Ru<sub>2</sub>Ir<sub>3</sub>Cr in #38 | r2SCAN meta-GGA | unit-cell edge length a 4.278 Å | cell parameter along the b axis 2.705 Å | length of lattice vector c 14.05 Å | mass density 16.96 g/cm^3 | average nearest-neighbor distance ⟨d<sub>NN</sub>⟩ 2.631 Å | shortest Ru–neighbor distance in the first coordination shell 2.609 Å
Mn<sub>2</sub>Li<sub>14</sub>O<sub>9</sub> in #147 | HSE06 hybrid DFT | unit-cell edge length a 5.798 Å | length of lattice vector c 7.980 Å | mass density 2.509 g/cm^3 | average nearest-neighbor distance ⟨d<sub>NN</sub>⟩ 1.889 Å | shortest O–neighbor distance in the first coordination shell 1.863 Å | longest center-to-vertex distance in the O coordination polyhedron 2.176 Å
PdRh in #141, +1% axial strain in the [001] direction | r2SCAN meta-GGA | unit-cell edge length a 3.842 Å | length of lattice vector c 7.790 Å | mass density 12.09 g/cm^3 | average nearest-neighbor distance ⟨d<sub>NN</sub>⟩ 2.717 Å | shortest Pd–neighbor distance in the first coordination shell 2.717 Å | longest center-to-vertex distance in the Pd coordination polyhedron 2.736 Å
Ga<sub>3</sub>AlMg<sub>4</sub>Ba<sub>4</sub> in #107, +1.5% axial strain in the [110] direction | r2SCAN meta-GGA | unit-cell edge length a 6.907 Å | length of lattice vector c 15.66 Å | mass density 3.924 g/cm^3 | average nearest-neighbor distance ⟨d<sub>NN</sub>⟩ 3.106 Å | shortest Mg–neighbor distance in the first coordination shell 2.848 Å | longest center-to-vertex distance in the Mg coordination polyhedron 2.926 Å
GeSiO4 in Fdd2, +3% uniaxial strain along [001] | r2SCAN meta-GGA | unit-cell edge length a 4.795 Å | cell parameter along the b axis 9.656 Å | length of lattice vector c 15.62 Å | mass density 3.025 g/cm^3 | average nearest-neighbor distance ⟨d<sub>NN</sub>⟩ 1.631 Å | shortest Si–neighbor distance in the first coordination shell 1.603 Å
Y<sub>2</sub>O<sub>2</sub>Te in #139, biaxially strained by +2% in the (110) plane | r2SCAN meta-GGA | unit-cell edge length a 3.944 Å | length of lattice vector c 12.71 Å | mass density 5.668 g/cm^3 | average nearest-neighbor distance ⟨d<sub>NN</sub>⟩ 2.492 Å | shortest Y–neighbor distance in the first coordination shell 2.251 Å | longest center-to-vertex distance in the Y coordination polyhedron 2.251 Å
NbTa<sub>2</sub>Ti<sub>3</sub>Ge<sub>4</sub> in #38, biaxially strained by -2% in the (001) plane | r2SCAN meta-GGA | unit-cell edge length a 3.427 Å | cell parameter along the b axis 9.394 Å | length of lattice vector c 9.794 Å | mass density 9.363 g/cm^3 | average nearest-neighbor distance ⟨d<sub>NN</sub>⟩ 2.555 Å | shortest Nb–neighbor distance in the first coordination shell 2.620 Å
GaZn<sub>2</sub>AlNi<sub>3</sub> in #12 | r2SCAN meta-GGA | unit-cell edge length a 5.649 Å | cell parameter along the b axis 7.993 Å | length of lattice vector c 4.912 Å | mass density 7.363 g/cm^3 | average nearest-neighbor distance ⟨d<sub>NN</sub>⟩ 2.447 Å | lattice parameter β (conventional cell) 124.9 deg
ZrPt4S7Se3 in P3m1, -0.8% biaxial strain in the (0001) plane | r2SCAN+rVV10 | unit-cell edge length a 3.591 Å | length of lattice vector c 26.92 Å | mass density 7.363 g/cm^3 | average nearest-neighbor distance ⟨d<sub>NN</sub>⟩ 2.449 Å | shortest S–neighbor distance in the first coordination shell 2.396 Å | longest center-to-vertex distance in the S coordination polyhedron 2.542 Å
C10H6O6 in C2/c, at 6 GPa | HSE06+D3 | unit-cell edge length a 12.09 Å | mass density 2.057 g/cm^3 | average nearest-neighbor distance ⟨d<sub>NN</sub>⟩ 1.169 Å | shortest H–neighbor distance in the first coordination shell 1.019 Å | longest center-to-vertex distance in the H coordination polyhedron 1.072 Å | volume change -19.55 % [measured: C10H6O6 (C2/c): a = 13.226, b = 6.747, c = 10.358 Å (296 K, X-ray diffraction, on the paper's own axes)]
ZnCu<sub>2</sub>GeSTe<sub>3</sub> in #8, biaxially strained by -1.2% in the (001) plane | r2SCAN meta-GGA | unit-cell edge length a 8.131 Å | cell parameter along the b axis 8.204 Å | length of lattice vector c 7.123 Å | mass density 5.750 g/cm^3 | average nearest-neighbor distance ⟨d<sub>NN</sub>⟩ 2.395 Å | shortest Cu–neighbor distance in the first coordination shell 2.264 Å
TaLaO<sub>4</sub> in #61, biaxially strained by +1.2% in the (001) plane | HSE06 hybrid DFT | unit-cell edge length a 7.619 Å | cell parameter along the b axis 7.992 Å | length of lattice vector c 11.02 Å | mass density 7.598 g/cm^3 | average nearest-neighbor distance ⟨d<sub>NN</sub>⟩ 2.028 Å | shortest Ta–neighbor distance in the first coordination shell 1.916 Å [measured: TaLaO4 (Pbca): a = 7.464, b = 7.829, c = 11.218 Å (diffraction, on the paper's own axes)]
Co<sub>3</sub>GeSi in #63, biaxially strained by -0.8% in the (001) plane | DFT (PBEsol) | unit-cell edge length a 2.775 Å | cell parameter along the b axis 11.53 Å | length of lattice vector c 7.258 Å | mass density 7.939 g/cm^3 | average nearest-neighbor distance ⟨d<sub>NN</sub>⟩ 2.289 Å | shortest Si–neighbor distance in the first coordination shell 2.256 Å
WPd4 in R-3m | r2SCAN meta-GGA | unit-cell edge length a 2.773 Å | length of lattice vector c 33.90 Å | mass density 13.45 g/cm^3 | average nearest-neighbor distance ⟨d<sub>NN</sub>⟩ 2.745 Å
Sn<sub>4</sub>Ge<sub>3</sub>Si<sub>3</sub> in #44, biaxially strained by -1.5% in the (001) plane | r2SCAN meta-GGA | unit-cell edge length a 4.134 Å | cell parameter along the b axis 4.155 Å | length of lattice vector c 30.27 Å | mass density 4.963 g/cm^3 | average nearest-neighbor distance ⟨d<sub>NN</sub>⟩ 2.531 Å | shortest Si–neighbor distance in the first coordination shell 2.423 Å
SnCu<sub>3</sub> in #194, biaxially strained by +2.4% in the (11-20) plane | r2SCAN meta-GGA | unit-cell edge length a 5.603 Å | length of lattice vector c 4.344 Å | mass density 8.940 g/cm^3 | average nearest-neighbor distance ⟨d<sub>NN</sub>⟩ 2.600 Å | shortest Cu–neighbor distance in the first coordination shell 2.563 Å | longest center-to-vertex distance in the Cu coordination polyhedron 3.026 Å [measured: unstrained SnCu3 (phase not stated): density 8.9 g/cm³ (298 K)]
C6H4BrNO in P21 | HSE06+D3 | unit-cell edge length a 7.327 Å | cell parameter along the b axis 4.064 Å | length of lattice vector c 11.48 Å | mass density 1.872 g/cm^3 | average nearest-neighbor distance ⟨d<sub>NN</sub>⟩ 1.212 Å | lattice parameter β (conventional cell) 105.2 deg [measured: a = 6.436, b = 3.837, c = 12.878 Å (single crystal, 100 K, single-crystal diffraction, on the paper's own axes)]
AlRhRuTi in #216 | r2SCAN meta-GGA | unit-cell edge length a 6.051 Å | mass density 8.357 g/cm^3 | average nearest-neighbor distance ⟨d<sub>NN</sub>⟩ 2.620 Å | shortest Ti–neighbor distance in the first coordination shell 2.620 Å | longest center-to-vertex distance in the Ti coordination polyhedron 2.620 Å
Cu<sub>2</sub>Mg<sub>2</sub>Ba<sub>3</sub>As<sub>4</sub> in #164 | HSE06 hybrid DFT | unit-cell edge length a 4.421 Å | length of lattice vector c 16.87 Å | mass density 5.161 g/cm^3 | average nearest-neighbor distance ⟨d<sub>NN</sub>⟩ 2.817 Å | shortest Mg–neighbor distance in the first coordination shell 2.678 Å | longest center-to-vertex distance in the Mg coordination polyhedron 2.711 Å
Co<sub>6</sub>NiTi in #139 | DFT (PBEsol) | unit-cell edge length a 4.959 Å | length of lattice vector c 7.016 Å | mass density 8.858 g/cm^3 | average nearest-neighbor distance ⟨d<sub>NN</sub>⟩ 2.479 Å
Nb4MoSi3 in I4/mcm | r2SCAN meta-GGA | unit-cell edge length a 9.961 Å | length of lattice vector c 5.031 Å | mass density 7.342 g/cm^3 | average nearest-neighbor distance ⟨d<sub>NN</sub>⟩ 2.599 Å
Cu<sub>3</sub>AgMo<sub>2</sub>Nb<sub>2</sub> in #99, biaxially strained by +1.6% in the (001) plane | r2SCAN meta-GGA | unit-cell edge length a 3.323 Å | length of lattice vector c 11.26 Å | mass density 9.033 g/cm^3 | average nearest-neighbor distance ⟨d<sub>NN</sub>⟩ 2.657 Å | shortest Mo–neighbor distance in the first coordination shell 2.602 Å | longest center-to-vertex distance in the Mo coordination polyhedron 3.323 Å
CuPrO<sub>3</sub> in #167 | DFT (PBEsol) | unit-cell edge length a 5.485 Å | length of lattice vector c 12.73 Å | mass density 7.585 g/cm^3 | average nearest-neighbor distance ⟨d<sub>NN</sub>⟩ 2.025 Å
Al<sub>8</sub>Au in #139 | r2SCAN meta-GGA | unit-cell edge length a 8.489 Å | length of lattice vector c 3.976 Å | mass density 4.785 g/cm^3 | average nearest-neighbor distance ⟨d<sub>NN</sub>⟩ 2.816 Å
ZnMgGeSiAs<sub>4</sub> in #82 | HSE06 hybrid DFT | unit-cell edge length a 5.771 Å | length of lattice vector c 11.09 Å | mass density 4.408 g/cm^3 | average nearest-neighbor distance ⟨d<sub>NN</sub>⟩ 2.418 Å | shortest Si–neighbor distance in the first coordination shell 2.366 Å | longest center-to-vertex distance in the Si coordination polyhedron 2.366 Å
C<sub>7</sub>H<sub>10</sub>O<sub>5</sub> in #4, at 0.5 GPa | r2SCAN+D3(BJ) | unit-cell edge length a 5.092 Å | length of lattice vector c 9.511 Å | mass density 1.573 g/cm^3 | average nearest-neighbor distance ⟨d<sub>NN</sub>⟩ 1.143 Å | shortest O–neighbor distance in the first coordination shell 0.989 Å | longest center-to-vertex distance in the O coordination polyhedron 1.474 Å
Mo<sub>2</sub>NbSe<sub>4</sub>Te<sub>2</sub> in #187, -0.8% axial strain in the [11-20] direction | r2SCAN+D3(BJ) | unit-cell edge length a 3.384 Å | length of lattice vector c 20.95 Å | mass density 6.881 g/cm^3 | average nearest-neighbor distance ⟨d<sub>NN</sub>⟩ 2.619 Å | shortest Te–neighbor distance in the first coordination shell 2.779 Å | longest center-to-vertex distance in the Te coordination polyhedron 2.780 Å
Co4Cu in R-3m | DFT (PBEsol) | unit-cell edge length a 2.458 Å | length of lattice vector c 30.35 Å | mass density 9.388 g/cm^3 | average nearest-neighbor distance ⟨d<sub>NN</sub>⟩ 2.421 Å
TiNi2Ga in P4/mmm, -0.8% biaxial strain in the (001) plane | r2SCAN meta-GGA | unit-cell edge length a 2.998 Å | length of lattice vector c 5.628 Å | mass density 7.716 g/cm^3 | average nearest-neighbor distance ⟨d<sub>NN</sub>⟩ 2.537 Å | shortest Ni–neighbor distance in the first coordination shell 2.531 Å | longest center-to-vertex distance in the Ni coordination polyhedron 2.998 Å
C<sub>16</sub>H<sub>28</sub>CuN<sub>2</sub>O<sub>2</sub> in #15, biaxially strained by -1.5% in the (100) plane | HSE06+D3 | unit-cell edge length a 11.08 Å | cell parameter along the b axis 9.611 Å | length of lattice vector c 15.79 Å | mass density 1.365 g/cm^3 | average nearest-neighbor distance ⟨d<sub>NN</sub>⟩ 1.140 Å | shortest C–neighbor distance in the first coordination shell 1.079 Å
AgYSrSe<sub>3</sub> in #63, biaxially strained by +1.5% in the (100) plane | r2SCAN meta-GGA | unit-cell edge length a 4.150 Å | cell parameter along the b axis 14.03 Å | length of lattice vector c 10.87 Å | mass density 5.473 g/cm^3 | average nearest-neighbor distance ⟨d<sub>NN</sub>⟩ 2.751 Å | shortest Y–neighbor distance in the first coordination shell 2.910 Å
MgAuP in P63/mmc | r2SCAN meta-GGA | unit-cell edge length a 4.167 Å | length of lattice vector c 7.252 Å | mass density 7.682 g/cm^3 | average nearest-neighbor distance ⟨d<sub>NN</sub>⟩ 2.608 Å | shortest Au–neighbor distance in the first coordination shell 2.406 Å | longest center-to-vertex distance in the Au coordination polyhedron 2.406 Å